compound  space group  case  theory  atomic volume [Å3/atom]  experimental value
Sr2SBr2  R-3m, rhombohedral  -  BEEF-vdW  35.1  -
ilmenite cadmium metastannate  -  -  PET-MAD-S 1.6 (machine-learned potential)  13.0  -
Ag3PS4 (silver tetrathiophosphate)  I-42m, tetragonal  -1% (001) biaxial strain  DFT-HSE06  21.9  unstrained Ag3PS4 (Pmn21): volume 21.32 Å³/atom (diffraction)
Lu3Bi3Al2N  Fmm2, orthorhombic  -  DFT-HSE06  26.3  -
thortveitite-type zinc pyrovanadate  -  -  DFT-r2SCAN  12.1  volume 12.71 Å³/atom (diffraction)
In5GaAlN7  R3m  -  DFT-r2SCAN  11.6  -
Zr6OsNi  I4/mmm, tetragonal  -  DFT-PBEsol  19.3  -
PdIn5  P4/mmm, tetragonal  -  DFT (LDA)  24.0  -
Ti3Ir2NiIn2Si  Amm2, orthorhombic  -  SevenNet-0 (machine-learned potential)  16.0  -
cubic cesium lead trichloride  Pm-3m, cubic  -1% (001) biaxial strain  DFT-PBEsol  34.8  unstrained CsPbCl3 (Pm-3m): volume 35.22 Å³/atom (diffraction)
SrO (strontia)  Pm-3m, cubic  -  DFT-HSE06  15.0  SrO (Fm-3m): volume 17.01 Å³/atom (diffraction)
CuNCO  Cmcm, orthorhombic  pressure: 8 GPa  rev-vdW-DF2  10.4  -